Computed values

Q: What does DFT (PBEsol) give for Sc₂O₃ in #114?
A: The volume is 14.1 Å³/atom.
In the lab, Sc2O3 (Ia-3) shows a volume of 11.96 Å³/atom (diffraction).

Q: What does DFT (PBEsol) give for Li3SbS4 in I-42m?
A: The lowest optical phonon at the zone centre (negative if imaginary) is 94.24 cm⁻¹, the mean electronic relative permittivity is 4.764 and the long-wavelength refractive index (mean over directions) is 2.183.

Q: What does PET-OMAD-S (machine-learned potential) give for wurtzite BeO in P63mc (-2.25% uniaxial strain along [0001])?
A: The energy relative to the unstrained cell is 4.926 meV/atom and the uniaxial stress, positive in tension is -10.02 GPa.

Task: estimate the DFT (PBEsol) result for ScIn₂N₃ in #44 (remark: without LO-TO splitting).
Answer: highest zone-center phonon 581 cm-1

Task: estimate the DFT (r2SCAN) result for TiHf₃ in #123.
Answer: formation energy 0.19 eV/atom

Q: What does mBEEF give for α-Co in #194?
A: The magnetic moment is 1.70 μB/atom.
Experimentally, it has a saturation moment per atom of 1.72 μB (single crystal, Magnetization curves down to 2.4 K).

Q: What does DFT (PBEsol) give for Li₄TiSnN₄ in #12?
A: The theoretical band gap is 1.27 eV.

Task: estimate the vdW-DF-cx result for ScNbO₄ in #15.
Answer: electron effective mass 1.49 m_e

Q: What does rev-vdW-DF2 give for KTlPb₂Br₆ in #146?
A: The formation energy is -1.30 eV/atom.

Task: estimate the r²SCAN+D3(BJ)-ATM result for K₂LaTlI₆ in #146 (using the K₂YTlI₆ cell parameters).
Answer: theoretical smallest direct gap 3.295 eV

Task: estimate the r²SCAN+rVV10 result for FeRuGa₆ in #31.
Answer: electron effective mass 0.79 m_e

Task: estimate the r²SCAN+rVV10 result for CdHg₄Se₄Te in #44.
Answer: volume 30.0 Å³/atom

Task: estimate the PET-OMAD-S (machine-learned potential) result for HgPb₂Br₄ in #12 (remark: without LO-TO splitting).
Answer: highest zone-center phonon 122 cm-1

Task: estimate the rVV10 result for Hf₂TaSe₄Te₂ in #156.
Answer: density of states within about 0.2 eV of the Fermi level 0.400 states/eV per atom, shear modulus (Hill average) 21.62 GPa, Young's modulus (Hill average) 53.69 GPa, elastic constant C11 94.23 GPa, elastic constant C12 20.73 GPa and elastic constant C13 14.17 GPa

Task: estimate the PET-OMat-S (machine-learned potential) result for Sc₃Ni₂Zn in #123.
Answer: bulk modulus 91 GPa

Task: estimate the HSE12 result for CdMg₄STe₄ in #44.
Answer: theoretical band gap 2.79 eV

Task: estimate the hybrid DFT (HSE06) result for BaPt₂BAs in #107.
Answer: volume 20.0 Å³/atom

Task: estimate the DFT (PBEsol) result for Ti₅Al in #65.
Answer: density of states within about 0.4 eV of the Fermi level 1.259 states/eV per atom

Q: What does hybrid DFT (HSE06) give for Zr₂Ag₃ in #129 (ε_biax = +1% in the (100) plane)?
A: The theoretical band gap is 0.00 eV.

Task: estimate the DFT (r2SCAN) result for In2Ga3AsP4 in Imm2.
Answer: theoretical band gap 1.21 eV

Q: What does DFT (LDA) give for TiSi5C6 in P3m1?
A: The formation energy is -0.20 eV/atom.

Task: estimate the DFT (r2SCAN) result for La₂Co₃Ge in #166.
Answer: volume 16.8 Å³/atom

Task: estimate the DFT (PBEsol) result for CdMg4S2Te3 in Cm (remark: doubtful).
Answer: hole mass (harmonic mean over directions) 0.637 m_e

Task: estimate the hybrid DFT (HSE06) result for NaCl-type BaO (ε_biax = -0.5% in the (110) plane).
Answer: theoretical smallest direct gap 3.283 eV, energy relative to the unstrained cell 0.539 meV/atom and mean in-plane stress, positive in tension -0.794 GPa
Experiment gives unstrained BaO (NaCl type, Fm-3m) a smallest direct gap of 3.98 eV (single crystal, 2 K, direct gap at X point).